Computed values

[DFT-PBEsol] wurtzite InAs in P63mc, -3% biaxial strain in the (0001) plane, other dimensions held (remark: without LO-TO splitting): maximum zone-center phonon frequency (no LO-TO splitting) = 228 cm⁻¹; vs experiment: InAs (P63mc): highest zone-centre phonon 217.2 cm⁻¹ (nanostructure, 78 K, Raman scattering)
[DFT-PBE] HgBi3 intermetallic in Pm-3m: theoretical band gap Eg = 0.00 eV
[optB88-vdW] AlCN2 in P6_3/mmc (remark: doubtful: it includes the strain energy of another functional's geometry): formation enthalpy = -0.36 eV/atom
[DFT (LDA)] GaBP2 in P-6m2: theoretical minimum direct energy gap = 0.667 eV
[WC] Sn2FeNbO6 (tin iron niobium oxide) in P4/mmm, P = 1.5 GPa: electronic density of states near the Fermi level (within about 0.2 eV) = 0.312 states/eV per atom, spin polarisation in the vicinity of the Fermi level = -45.05 %, largest atomic spin magnetic moment = 3.038 μ_B
[DFT-PBEsol] Cd6SeTe5 in Cm, cell parameters taken from Hg6SeTe5: avg. NN distance rNN = 2.752 Å, average nearest-neighbor distance at the 4-coordinate Cd site = 2.796 Å
[DFT-PBEsol] Ti4Ru5Ni in P4/mmm, -0.5% biaxial strain in the (110) plane: mean atomic volume = 13.7 Å^3/atom
[PBE+D3(BJ)] ordered WS0.5Se1.5 in P3m1: mean atomic volume = 19.2 Å^3/atom
[DFT (LDA)] MnCoPtNi in Pmmm, +3% biaxial strain in the (001) plane (remark: doubtful): mean atomic volume = 11.8 Å^3/atom
[rVV10] TlInAsBr in Fmmm, +2% biaxial strain in the (100) plane, other dimensions held (remark: doubtful: it includes the strain energy of another functional's geometry): energy difference ΔE with respect to the unstrained lattice = -12.77 meV per atom
[DFT-r2SCAN] SiO2 in Fd-3m, +3.6% uniaxial strain along [001]: conduction-band effective mass = 0.60 mₑ; vs experiment: SiO2 (amorphous): electron mass 0.5 m_e (film, tunnelling effective mass, thermally grown thin oxide, Fowler-Nordheim tunnelling)
[DFT-PBEsol] Bi2TiCoO6 (bismuth titanium cobalt oxide) in Fm-3m: electronic density of states near the Fermi level (within about 0.2 eV) = 0.349 states/eV per atom, spin polarisation in the vicinity of the Fermi level = 45.13 %, largest atomic spin magnetic moment = 0.436 μ_B